Computed values

Within HSE06, Zn2SnSiAs4 in I-42m (+0.8% (001) biaxial strain) is found to have a calculated smallest direct gap of 0.682 eV, a strain energy Es of 1.027 meV per atom and a mean in-plane normal stress in the tension-positive convention of 0.865 GPa.
Within GW (G₀W₀@HSE06), MgPbF6 in R-3 is found to have a calculated smallest direct gap of 7.514 eV.
MgCd4Se2Te3 in I-4m2 was studied in HISS, where its calculated smallest direct gap equals 1.971 eV.
Al2S2Se in I41md (with the lattice vectors of Ga2S2Se) was studied in sX-LDA, where its calculated smallest direct gap equals 3.578 eV.
In4TeSe2S in Cm (-3% (100) biaxial strain) was studied in rVV10, where its calculated smallest direct gap equals 0.461 eV.
Ba2CaO3 in C2/c was studied in r2SCAN, where its calculated smallest direct gap equals 3.725 eV.
Pb3CdS2Se2 in R3m (+3.6% [11-20]/[1-100] shear strain) was studied in SG4, where its calculated smallest direct gap equals 0.371 eV.
CsAgPo in P4/nmm (+1% (001) biaxial strain) was studied in HSE06, where its calculated smallest direct gap equals 1.066 eV.
Cs2SCl4Br2 in I4/mmm was studied in HSE06, where its calculated smallest direct gap equals 3.003 eV, its directionally averaged hole effective mass (harmonic mean) equals 1.870 m_0, its GH equals 5.21 GPa, its isotropic Young's modulus in the Voigt–Reuss–Hill (VRH) scheme equals 13.15 GPa, its elastic tensor component C11 equals 18.22 GPa and its elastic tensor component C12 equals 4.96 GPa.
CdZn3O4 in R3m (on the lattice of MgZn3O4) was studied in HSEsol, where its calculated smallest direct gap equals 1.570 eV. Experimentally, CdZn3O4 (alloy, P63mc) has a band gap of 2.46 eV (film, near-band-edge luminescence).
Within vdW-DF2, RbAgC2 in P4/mmm is found to have a calculated smallest direct gap of 2.757 eV.
Within PBEsol, ZnSe in I4/m is found to have a calculated smallest direct gap of 1.279 eV. Experiment gives ZnSe (cubic, F-43m) a band gap of 2.67 eV (300 K).
Within PBEsol+D3(BJ), InAl3P2As2 in Cm is found to have a calculated smallest direct gap of 1.713 eV.
CsZnTlF4 in I4mm was studied in PBEsol, where its calculated smallest direct gap equals 4.366 eV.
Within MGGAC, wurtzite MgSe (+2.25% axial strain along [1-100] at fixed cross-section) is found to have a calculated smallest direct gap of 4.168 eV. Experimentally, unstrained MgSe (zincblende, F-43m) has a band gap of 4.0 eV.
Li3PS4 in I-42m was studied in HISS, where its calculated smallest direct gap equals 4.648 eV.
Within r2SCAN, CsNaPdH2 in I4mm is found to have a calculated smallest direct gap of 1.171 eV.
SrCaHf2O6 in Imm2 was studied in HSE06, where its calculated smallest direct gap equals 5.757 eV.
Within HSE06, 3C-SiC in F-43m (+0.5% (110) biaxial strain) is found to have a calculated smallest direct gap of 5.647 eV. In experiments on unstrained SiC (3C, F-43m), the smallest direct gap is 6.0 eV (298 K).
Within r2SCANh, Ba3ZnN2O in P4/mmm is found to have a calculated smallest direct gap of 1.249 eV.
Within rVV10, Sr2TeBr2 in R-3m is found to have a calculated smallest direct gap of 2.739 eV.
GaAl2As2Sb in I-4m2 (under 1.5 GPa) was studied in HSE06, where its calculated smallest direct gap equals 1.872 eV.
Within HSE06, Y2C3N6 in C2/m (-1.2% (001) biaxial strain) is found to have a calculated smallest direct gap of 3.771 eV, a strain energy Es of 1.990 meV per atom and a mean in-plane normal stress in the tension-positive convention of -2.126 GPa.
Within r2SCAN, Cu2InGaS4 in I-4 (+5.4% [001]/[110] shear strain) is found to have a calculated smallest direct gap of 0.721 eV.